First-principles data

[DFT (PBE)] Hf2ZrC3 (space group P-3m1): density of states within about 0.4 eV of the Fermi level = 0.146 states/eV per atom
[DFT (r2SCAN)] (110)-oriented CoCuAl surface (space group F-43m), 9.7 Å film: net magnetic moment = 0.43 μB/atom
[GFN1-xTB (tight binding)] TiPtSe4 (space group P-3m1), neutral vacant Se site (site 2 of 4), 36-atom cell: density of states within about 0.4 eV of the Fermi level = 0.738 states/eV per atom
[r²SCAN+D3(BJ)] WMoS3Te (space group P3m1), Cl atom occupying a S lattice site (site 1 of 3), 1 in 12: calculated widest gap near the Fermi level = 0.257 eV, calculated gap between filled and empty levels = 0.000 eV
[hybrid DFT (HSE06)] AsP, neutral As antisite on the P site (site 3 of 3) in a sheet, 36-atom cell: calculated widest gap near the Fermi level = 1.167 eV, calculated gap between filled and empty levels = 1.167 eV
[TPSS] GeSi2C2Sn (space group P3m1): density of states within about 0.4 eV of the Fermi level = 0.122 states/eV per atom
[DFT (PBE)] AuCuSn2 (space group P-3m1), (11-20) surface, 4.2 Å film: density of states within about 0.2 eV of the Fermi level = 0.598 states/eV per atom
[GFN1-xTB (tight binding)] SnSi5C6 (space group Cm): mean electron effective mass = 0.44 m_e
[DFT-LDA] NiAl, (110) film, about 8 Å thick, with Si for the outermost Al: density of states within about 0.2 eV of the Fermi level = 0.450 states/eV per atom
[DFT (r2SCAN)] AlN (space group Fm-3m): volume = 8.3 Å³/atom; vs measured: AlN (P63mc): volume = 10.43 Å³/atom (diffraction)
[DFT (PBE)] BaSnO3 (space group Cmmm), under -1.2% of biaxial strain in the (110) plane: lattice constant a = 5.833 Å, lattice constant b = 5.962 Å, lattice constant c = 4.124 Å
[DFT (PBE)] delafossite CuRhO2 (space group R-3m), (10-10) surface, 5.4 Å film: mean distance to the nearest neighbour = 1.864 Å, distance between the film's outermost nuclei = 4.864 Å, shortest distance between two atoms = 1.780 Å
[hybrid DFT (HSE06)] MoRe2Se4 (space group P1): calculated widest gap near the Fermi level = 1.709 eV, calculated gap between filled and empty levels = 1.709 eV
[PET-OMat-S (machine-learned potential)] (110)-oriented ZnSe surface, 8.0 Å film: surface energy = 0.30 J/m2; vs measured: surface energy = 0.6 J/m² ((110) face, fracture energy, fracture experiments)
[SevenNet-l3i5 (machine-learned potential)] (10-10)-oriented In6As3SbP2 surface (space group P31m), 12.9 Å film: surface energy = 0.46 J/m2
[DFT (r2SCAN)] Ca3Ag2AuPSb2 (space group Pm): energy of mixing from Ca3Ag3PSb2 and Ca3Au3PSb2 in the P-6 structure = 0.645 meV/atom
[DFT (PBEsol)] (010)-oriented Pt3S2Se4 surface (space group C2/m), 5.6 Å film (remark: doubtful): density of states within about 0.2 eV of the Fermi level = 0.393 states/eV per atom
[DFT-LDA] TaMo, (010) film, about 9 Å thick ({110} on the underlying cubic axes): work function = 4.42 eV
[PBE+D3(BJ)] InS (space group P63/mmc), Sn atom occupying an In lattice site, 1 in 16 (remark: doubtful: the moment doesn't fit the electron count, so bands are partly filled on this k-mesh): calculated widest gap near the Fermi level = 0.391 eV, calculated gap between filled and empty levels = 0.000 eV; vs measured: undoped InS (orthorhombic, Pnnm): band gap = 2.07 eV (4.2 K)
[DFT (PBEsol)] pyrite-type OsS2 (space group Pa-3): calculated band gap = 0.00 eV; vs measured: optical gap = 2.0 eV (298 K)
[PET-OMAD-S (machine-learned potential)] (11-20)-oriented CuGa2SiN4 surface (space group P-6m2), 8.0 Å film: surface energy = 1.76 J/m2
[PET-OMAD-S+D3(BJ) (machine-learned potential)] trigonal Te (space group P3221), I substituting for Te, 1 in 27 (remark: doubtful): substitution energy = -0.62 eV
[PBE0@PBE] wurtzite CdTe (space group P63mc), (11-20) surface, 13.8 Å film: electron affinity = 3.48 eV; vs measured: CdTe (F-43m): electron affinity = 4.28 eV
[WC] YSc4N5 (space group C2/m), C atom occupying a N lattice site (next to 6 Sc), 1 in 15 (remark: doubtful): net spin moment of the cell = 0.089 μB, largest spin moment on one atom = 0.024 μB
[EAM (force field)] Fe3CoNi4 (space group Pm): volume = 11.2 Å³/atom
[RPBE] (0001)-oriented HfNi3 surface (space group P63/mmc), 10.7 Å film (remark: doubtful: it includes the strain energy of another functional's geometry): surface energy = 2.12 J/m2
[MACE-MPA-0 (machine-learned potential)] Zn5S2Se2Te (space group R3m): formation energy = -0.68 eV/atom
[DFT-LDA] MgCdZn2O4 (space group Amm2), Sn atom occupying a Cd lattice site, 1 in 4 (remark: doubtful: it includes the strain energy of another functional's geometry): substitution energy = -0.31 eV
[DFT (PBEsol)] InGaAl2S6 (space group Cm): mean distance from In to its 4 nearest neighbours = 2.560 Å
[DFT (r2SCAN)] Ir6Pt (space group Immm): density of states within about 0.4 eV of the Fermi level = 0.956 states/eV per atom
[DFT (PBEsol)] (101)-oriented CuO surface (space group P42/mmc), 10.3 Å film: work function = 5.58 eV; vs measured: CuO (tenorite, C2/c): work function = 5.3 eV
[DFT-LDA] Nb2MoN3 (space group Cmcm), neutral vacant Nb site, 36-atom cell, from the pure elements: formation energy = 1.21 eV